Br4 Cu1 Sr1 [I4/mcm, #140] / PBEsol (remark: doubtful) / elastic stiffness c44 0.40 GPa / Poisson's ratio (Hill) 0.442
ordered Ga0.5In0.5S0.5Se0.5 [R3m, #160], constrained to the ScInSSe lattice / mTASK / calculated E_g (direct) 1.470 eV
Ru1 Ta1 Zr1 [I4mm, #107] / r²SCAN / ρ_ab (phonon-limited, 300 K) 6.832 micro-ohm cm / phonon resistivity ρ_ph parallel to c at room temperature 16.37 micro-ohm cm / electron-phonon coupling strength λ 0.176 / electronic MFP λ_e (T = 300 K) 18.77 nm
Al1 Mo1 Ta1 Ti1 [F-43m, #216] / EAM (force field) / softest optical mode frequency at q = 0 (negative if unstable) 135.5 cm⁻¹
F2 Mg1 [Pa-3, #205], external pressure of 2 GPa / r²SCAN / softest optical mode frequency at q = 0 (negative if unstable) 126.4 cm⁻¹ / isotropic average of the lattice thermal conductivity tensor at room temperature 11.27 W/(m K) / average lattice thermal conductivity of the isotopically pure crystal at room temperature 11.39 W/(m K) [experiment: F2 Mg1 (P42/mnm) at ambient pressure: thermal conductivity 14.6 W/(m K) (Kodak Irtran 1)]
Au1 I1 [P-3m1, #164] / vdW-DF3-opt1 / mean atomic volume 30 Å^3/atom [experiment: Au1 I1 (P42/ncm): volume 32.48 Å³/atom (diffraction)]
zincblende ZnSe / r2SCAN+D3(BJ) / ⟨ε_∞⟩ 6.394 / orientationally averaged refractive index in the long-wavelength limit 2.529 / n_e − n_o 0.000 [experiment: electronic permittivity 5.7, refractive index 2.4 (mean value)]
Ir1 Ni1 Sn1 Ti1 [I-4m2, #119] / HISS / maximum local spin moment 0.846 Bohr magnetons
Cd1 Rb1 Sb1 [P6_3/mmc, #194] / PBEsol / softest optical mode frequency at q = 0 (negative if unstable) 32.84 cm⁻¹
Se1 Sr1 [R3m, #160] / PBE0 / calculated VBM–CBM gap 3.9 eV [experiment: Se1 Sr1 (NaCl type, Fm-3m): band gap 3.81 eV (single crystal, 2 K, indirect, X conduction band to Γ valence band)]
TaTiCN [Imm2] / MACE-MPA-0 (machine-learned potential) / softest optical mode frequency at q = 0 (negative if unstable) 134.3 cm⁻¹
As3 B3 Ga1 Sb1 [P3m1, #156] / PET-OMAD-S (machine-learned potential) / heat of formation 0.2 eV/atom
ordered BeCdSe1.5Te0.5 [Pm, #6] / SG4 (remark: doubtful) / ⟨ε_∞⟩ 8.009 / orientationally averaged refractive index in the long-wavelength limit 2.830
Ge1 O6 Pt2 [C2/m, #12] / r2SCAN+rVV10 / mean atomic volume 11 Å^3/atom
Na1 Nd1 Se2 [R-3m, #166] / PBEsol+SOC / net magnetic moment μ 0.7 μB per atom
anatase TiO2, biaxially strained by -2% in the (100) plane / rigid-ion Morse (force field) / mean atomic volume 11 Å^3/atom [experiment: unstrained TiO2 (I41/amd): volume 11.36 Å³/atom (diffraction)]
Na1 S1 Se1 Y1 [R3m, #160] / PBEsol / reciprocal of the direction-averaged inverse hole effective mass 0.498 m0
TaVN2 [P31m], on the lattice of TaNbN2 / r²SCAN (remark: doubtful) / average DOS within approximately ±0.4 eV of the Fermi level 0.280 states/eV per atom
La2GaFeO6 [R-3] / LDA (VWN) (remark: not the ground state) / maximum local spin moment 3.888 Bohr magnetons
Au1 C2 Cs1 [P4/mmm, #123] / LDA / heat of formation 0.4 eV/atom
ZnSiO3 [R3c] / RPA@r2SCAN / heat of formation -2.4 eV/atom [experiment: ZnSiO3 (phase not stated): formation enthalpy -2.612 eV/atom (298 K)]
HfPd2Al [P4/mmm] / TASK / calculated VBM–CBM gap 0.0 eV [experiment: HfPd2Al (L2_1, Fm-3m): band gap 0 eV (a metal, no gap)]
Ti3Se [R-3c] / HSE06 / average DOS within approximately ±0.2 eV of the Fermi level 0.685 states/eV per atom
C2 Cr1 Mo1 V1 W1 [P4mm, #99] / PBEsol (remark: without LO-TO splitting) / maximum zone-center phonon frequency (no LO-TO splitting) 669 cm⁻¹